Simulation summary

When altaite (PbTe) (+3.6% uniaxial strain along [111]) is calculated with SevenNet-0 (machine-learned potential), the V/N is 35.8 Å^3/atom. As measured, unstrained PbTe (Fm-3m) has a volume of 33.73 Å³/atom (diffraction).
We ran DFT-r2SCAN on Mg3O2Se (Cc) and found that its V/N is 15.4 Å^3/atom.
We ran r2SCAN+SOC on BaCa3Te4 (P4/mmm, no. 123) (at 2 GPa) and found that its V/N is 34.0 Å^3/atom.
When Al4NPAs2 (Pm, no. 6) is calculated with DFT-HSE06, the V/N is 18.5 Å^3/atom.